Simulation summary

With PET-OMat-S (machine-learned potential), we obtain for Mg3Y3AgCuZn (P-6) a bulk modulus B of 55 GPa. Calculations on BaRhSi (P213) with PET-OMat-S (machine-learned potential) yield a bulk modulus B of 70 GPa. With DFT-r2SCAN, we obtain for Zn2Hg2STe3 (P3m1) a bulk modulus B of 48 GPa. With MACE-MPA-0 (machine-learned potential), we obtain for Mg2GdAg (I4/mmm) a bulk modulus B of 50 GPa. Calculations on BaMgO2 (P4/mmm) with DFT-r2SCAN yield a bulk modulus B of 93 GPa. With MACE-MPA-0 (machine-learned potential), we obtain for LiAs3O8 (C2/m) a bulk modulus B of 46 GPa. With PET-MAD-S 1.6 (machine-learned potential), we obtain for the magnesium zinc sulfide MgZn5S6 (C222) (in the unit cell of MgCd5S6) a bulk modulus B of 25 GPa. Calculations on BeZn3Se4 (I-42m) with DFT-PBEsol yield a bulk modulus B of 68 GPa. Calculations on Se (P21) with DFT (LDA) (remark: doubtful) yield a bulk modulus B of 21 GPa. Experimentally, Se (P3121) has a bulk modulus of 8.3 GPa (298 K). Calculations on Y5ScIr3Pd3 (Imm2) with DFT-PBEsol yield a bulk modulus B of 125 GPa. With DFT-PBEsol, we obtain for AlMnNi2C (P4/mmm) a bulk modulus B of 235 GPa. With DFT-PBEsol, we obtain for the magnesium titanium oxide MgTiO3 (Cmcm) (in the unit cell of MgSiO3) a bulk modulus B of 352 GPa. In the lab, MgTiO3 (R-3) shows a bulk modulus of 161 GPa (single crystal, high-pressure single-crystal X-ray diffraction).